Computed values

1. Ag4P2S7 (C2/c): HSE06 hybrid DFT formation energy -0.3 eV per atom
2. TiZnHo2O6 (P2_1/c): r2SCAN meta-GGA electronic permittivity 4.85, lowest optical vibration at Γ 74 cm⁻¹, highest vibration at Γ, with the longitudinal shift 696 cm⁻¹, mean frequency of the polar vibrations 202 cm⁻¹
3. gamma′-Fe4N (Pm-3m): GGA-PBE formation energy 0.0 eV per atom; vs measured: formation enthalpy -11.09 kJ/mol (298 K)
4. ordered In0.25Ga0.5Al0.25Sb (Pmn2_1): r2SCAN+rVV10 hole mass in the heaviest direction 1.64 mₑ, holes' distance to the next band at their edge 0.16 eV, electrons' least distance to the next band, among the states near their edge 0.08 eV, holes' least distance to the next band, among the states near their edge 0.10 eV, mean mass of the heavier carrier 0.31 mₑ, contrast between the electrons' and the holes' directions 15.2
5. Tl2Pd2Sr (I4/mmm): r2SCAN meta-GGA width of the hyperbolic range of photon energy 0.00 eV, chroma C* 25, lightness L* 84, redness a* -5, yellowness b* 25, least plasma energy over polarisations 4.41 eV
6. tantalum dihydride (R3m): r2SCAN meta-GGA highest vibration at Γ, without the longitudinal shift 1568 cm⁻¹, lowest optical vibration 99 cm⁻¹, frequency of H in step with its own copies 1252 cm⁻¹
7. GaLiSi2N4 (Pmn2_1), wavelength: 1064: at 1064 nm, r2SCAN carried to HSE06's gap by Miller's rule phase-matched effective d at 1064 nm in the best direction 0.00 pm/V, phase-matched d²/n³ at 1064 nm 0.00 pm²/V², powder's d at 1064 nm 1.38 pm/V, largest d for like polarisations at 1064 nm 2.31 pm/V
8. α-vanadium pentoxide (Pmmn): r2SCAN+rVV10 volume 12 Å³ per atom; vs measured: volume 12.80 Å³/atom (292 K, diffraction)
9. WNbKO6 (R3m): r2SCAN meta-GGA density 5.63 g/cm³, energy above competing phases 42 meV/atom, cohesive energy 6.15 eV/atom
10. AgCsF3 (I4/mcm): r2SCAN meta-GGA formation energy -2.1 eV per atom
11. HfMgF6 (R-3): HSE06, on the structure from r2SCAN electronic permittivity in HSE06 1.92
12. 1T-palladium diselenide (P-3m1): isotropic Eliashberg theory in PBEsol superconducting temperature by isotropic Eliashberg theory 0.3 K